Computed values

CuHfZrS$_{4}$ (Imma, No. 74); DFT (r2SCAN); V$_{zz}$ at the Cu nucleus: -0.06 ×10²¹ V/m²; EFG asymmetry parameter η at the Cu site: 0.34; Cu quadrupolar coupling constant C$_{Q}$ (absolute value): 0.307 MHz; highest nuclear quadrupole resonance frequency of copper: 0.157 MHz; V$_{zz}$ at the Hf nucleus: 4.82 ×10²¹ V/m²; EFG asymmetry parameter η at the Hf site: 0.92
Cs$_{4}$GaBr$_{7}$ (C2, No. 5); r2SCAN+rVV10; a-axis hole effective mass: 15 mₑ; out-of-plane hole effective mass (⊥ ab): 48 mₑ
Zr$_{2}$NbPd$_{9}$ (P4/mmm, No. 123); DFT (r2SCAN); E$_{form}$: -0.6 eV atom⁻¹
CsRu(PO$_{4}$)$_{2}$ (P-3, No. 147); DFT (r2SCAN); m* of holes parallel to the (001) plane: 3.7 mₑ
Sr$_{2}$Pt$_{4}$ZnSi$_{3}$ (P-4m2, No. 115); DFT (r2SCAN); E$_{form}$: -0.9 eV atom⁻¹
Ta2PdSe6 (C2/m); r2SCAN+rVV10; electronic density of states N(E$_{F}$) with SO coupling: 0.15 per eV per atom
Ba$_{2}$MgO$_{3}$ (C2/c, No. 15); DFT (r2SCAN); mean Bader atomic volume of barium: 24.3 Å³; mean Bader atomic volume of magnesium: 5.0 Å³; mean Bader atomic volume of oxygen: 17.5 Å³
LiCu$_{3}$TiS$_{4}$ (P-43m, No. 215); DFT (r2SCAN); calculated bandgap energy: 1.7 eV; vs experiment: band gap = 2.23 eV (powder, diffuse reflectance)
Sc$_{6}$MgSb$_{2}$ (P-62m, No. 189); DFT (r2SCAN); interband imaginary permittivity ε″ at 0.5 eV: 61; interband imaginary permittivity ε″ at 0.75 eV: 27; interband imaginary permittivity ε″ at 1 eV: 19; interband imaginary permittivity ε″ at 1.25 eV: 18; interband imaginary permittivity ε″ at 1.5 eV: 21; interband imaginary permittivity ε″ at 2 eV: 12
Ti3Cu3O (Fd-3m); DFT (r2SCAN); shear modulus: 82.4 GPa; Young modulus: 212 GPa; ν: 0.29; mass density: 6.68 g/cm³; inverse volume compressibility: 167 GPa; universal elastic anisotropy (A$_{U}$): 0.09
ScMg$_{2}$Pd$_{5}$ (I4/mmm, No. 139); DFT (r2SCAN); cell volume per atom: 16 Å³/atom
Ti$_{6}$WAl$_{5}$ (Cmmm, No. 65); DFT (r2SCAN); ρλ along the worst axis: 19.0 ×10⁻¹⁶ Ω m²
VMoSe$_{4}$ (P-6m2, No. 187); r2SCAN+rVV10 shifted to the HSE06 gap; refractive index at 589 nm (E ⊥ c): 4.27; refractive index for 589 nm light polarised parallel to the c-axis: 3.47
SrMg$_{2}$Ag (Cmcm, No. 63); DFT (r2SCAN); unscreened Drude plasma frequency ħω_p: 4.56 eV; unscreened plasma energy (minimum over polarisation directions): 3.77 eV; energy of the lowest plasmon mode: 8.65 eV; plasmonic figure of merit −ε′/ε″ at 633 nm: 0.38; solar absorptance of an opaque sample: 28 %; T$_{lum}$ (film thickness 10 nm): 26 %
NbRh$_{2}$Al$_{3}$ (P4/mmm, No. 123); DFT (r2SCAN); R at λ = 450 nm: 49 %; R at λ = 550 nm: 52 %; R at λ = 633 nm: 54 %; R at λ = 650 nm: 55 %
ZrNb$_{3}$Sn$_{2}$C$_{2}$ (P3m1, No. 156), 119Sn Mössbauer resonance; DFT (r2SCAN); average Mössbauer isomer shift (IS) referenced to CaSnO$_{3}$ or SnO$_{2}$: 1.99 mm/s